K₂YSbS₄ [P2/m, #10], neutral vacant potassium site (Va_K) (site 1 of 2), 32-atom supercell, elemental reference states by r²SCAN -> formation energy 2.8 eV
NbMoS₂Se₂ [P3m1, #156], iodine on the selenium site (I_Se) (next to 3 Nb), 1 out of 8 by r2SCAN+D3(BJ) -> substitution energy 0.1 eV
ZnGeO3 [Pnma], Se substituting for Zn, 1 in 8 by TM (remark: doubtful: it includes the strain energy of another functional's geometry) -> substitution energy 4.4 eV
Fe₆GaAl [P4/mmm, #123], nickel on the iron site (Ni_Fe) (next to 4 Al and 8 Fe), 8.33% Ni doping by PBEsol -> density of states within about 0.4 eV of the Fermi level 0.725 states/eV per atom, spin polarisation near the Fermi level -30.58 %, net spin moment of the cell 25.42 μB, largest spin moment on one atom 2.366 μB
La₂Ir₂Pt₂P₃ [I-4m2, #119], (100) face, thickness t = 8.2 Å by r2SCAN+SOC (remark: doubtful: it includes the strain energy of another functional's geometry) -> surface energy 1.5 J/m²
Y6PdBi2 [P-62m], (10-10) surface, 7.2 Å film by r²SCAN -> mean distance to the nearest neighbour 3.006 Å, distance between the film's outermost nuclei 5.457 Å, shortest distance between two atoms 2.854 Å
Ta₃MoAsP₃ [Amm2, #38], neutral arsenic self-interstitial (Asᵢ), 24-atom supercell, elemental reference states by PBEsol -> formation energy 6.6 eV
Ag₅Al₃ [I4mm, #107] by MN12-L -> density of states within about 0.4 eV of the Fermi level 0.242 states/eV per atom
Y₂PtCu₄Ga₃ [P-4m2, #115], lanthanum on the yttrium site (La_Y), 1 out of 8 by BEEF-vdW (remark: doubtful: it includes the strain energy of another functional's geometry) -> substitution energy 0.0 eV
ZrTa₆W [Pm-3, #200] by PET-MAD-S 1.6 (machine-learned potential) -> volume 18 Å³ per atom
BaPdAgSb₂ [Cmme, #67], germanium on the antimony site (Ge_Sb) (4-fold site), 1 out of 12 by r²SCAN -> lattice constant a 6.750 Å, lattice constant b 6.772 Å, lattice constant c 11.13 Å, mean distance from the doped site to its 4 nearest neighbours 2.607 Å, change in volume per atom -1.168 %
YSiTe3, neutral Y vacancy in a sheet, 40-atom cell by PBEsol (remark: doubtful) -> work function 5.6 eV
SrSb₂ [P2₁/m, #11], (110) face, thickness t = 6.4 Å by r²SCAN -> surface energy 0.5 J/m²
LaAl3Ge2 [P63/mmc], neutral Al-on-La antisite, 48-atom cell by rev-vdW-DF2 -> density of states within about 0.4 eV of the Fermi level 0.414 states/eV per atom
In₅GaTeSe₅ [Cm, #8], 2D form, 1L by HSE06+D3 -> mean distance to the nearest neighbour 2.612 Å, height between the outermost atoms 5.563 Å, lattice constant a 4.027 Å, lattice constant b 20.91 Å
YPt₃Ga₄ [P4/mmm, #123] by r²SCAN -> lattice constant a 4.070 Å, lattice constant c 8.784 Å
sillimanite (Al2SiO5) [Pnma], Mn substituting for Al (6-fold site), 1 in 8 by r2SCAN+rVV10 (remark: doubtful) -> calculated widest gap near the Fermi level 1.274 eV; vs experiment: undoped Al2SiO5 (Pnma): band gap = 9.1 eV (single crystal, XPS valence edge plus core-level electron energy loss onset)
SiC [P3m1, #156] by LDA -> calculated widest gap near the Fermi level 1.692 eV, calculated gap between filled and empty levels 1.692 eV; vs experiment: SiC (6H, P63mc): band gap = 2.9 eV (298 K)
YZnGa [P6₃mc, #186] by r²SCAN -> lattice constant a 4.380 Å, lattice constant c 7.204 Å
In₃NAsSb [Cm, #8], (010) face, thickness t = 4.1 Å by LDA -> ionization energy 5.2 eV
CuAgAl₂S₂Te₂ [P1, #1] by PET-OMat-S (machine-learned potential) -> shear modulus (Hill average) 22.12 GPa, Young's modulus (Hill average) 58.60 GPa, highest zone-centre vibration of the computed cell 398.7 cm⁻¹, energy of mixing from CuAlSTe and AgAlSTe in the Cc structure 8.806 meV/atom, Poisson's ratio (Hill average) 0.324, longitudinal speed of sound in a polycrystal 4.288 km/s
Fe₃Pt₂Ni [C2/m, #12], (100) face, thickness t = 12.8 Å by GAM -> density of states within about 0.2 eV of the Fermi level 0.795 states/eV per atom, spin polarisation near the Fermi level -65.71 %, largest spin moment on one atom 3.065 μB
Ba₂Pd₄AuGe₃ [P-4m2, #115], copper on the gold site (Cu_Au), 1 out of 4 by r²SCAN -> lattice constant a 4.558 Å, lattice constant c 10.23 Å, mean distance from the doped site to its 4 nearest neighbours 2.572 Å, change in volume per atom -0.800 %
SrMgIn₃ [I-4m2, #119], (100) face, thickness t = 9.3 Å by HSE06 -> calculated band gap 0.0 eV
CrCo₅As [P4/mmm, #123], neutral antisite arsenic on the cobalt sublattice (As_Co) (12-fold site), cell size N_atoms = 28 by MS0 (remark: doubtful: the cells may be in different spin or electronic states, so their differences needn't come from the stated change) -> density of states within about 0.4 eV of the Fermi level 0.704 states/eV per atom, spin polarisation near the Fermi level 27.49 %, net spin moment of the cell 10.47 μB, largest spin moment on one atom 1.553 μB
B3 MgSe by LC-ωPBE -> calculated widest gap near the Fermi level 8.621 eV, calculated gap between filled and empty levels 8.621 eV; vs experiment: band gap = 4.05 eV (zinc blende, 300 K)
TiV₃ [Fm-3m, #225], neutral antisite vanadium on the titanium sublattice, cell size N_atoms = 32 by PBEsol -> density of states within about 0.4 eV of the Fermi level 1.739 states/eV per atom
ZnTe [P4₂/mnm, #136], (100) face, thickness t = 11.1 Å by HSE06 -> mean distance to the nearest neighbour 2.607 Å, distance between the film's outermost nuclei 8.809 Å, shortest distance between two atoms 2.549 Å
Y₂NiN₂ [I4/mmm, #139], cobalt on the nickel site (Co_Ni), 1 out of 5 by HSE06 -> density of states within about 0.4 eV of the Fermi level 0.148 states/eV per atom, spin polarisation near the Fermi level -27.84 %, net spin moment of the cell 1.461 μB, largest spin moment on one atom 1.844 μB
Y₄SnSiS₂ [I-4m2, #119] by PBEsol -> density of states within about 0.4 eV of the Fermi level 0.294 states/eV per atom, shear modulus (Hill average) 45.78 GPa, Young's modulus (Hill average) 114.6 GPa, highest zone-centre vibration of the computed cell 289.5 cm⁻¹, energy of mixing from Y2SiS and Y2SnS in the I41/amd structure 18.41 meV/atom, Poisson's ratio (Hill average) 0.252
Ti₃TaNb₂Ru₆ [P-3m1, #164], neutral vacant titanium site (Va_Ti) (site 2 of 2), cell size N_atoms = 36 by PBEsol -> density of states within about 0.4 eV of the Fermi level 0.779 states/eV per atom
FeCoPt6Ni6 [Cm] by EAM (force field) -> transverse speed of sound in a polycrystal 1.948 km/s, elastic Debye temperature 280.4 K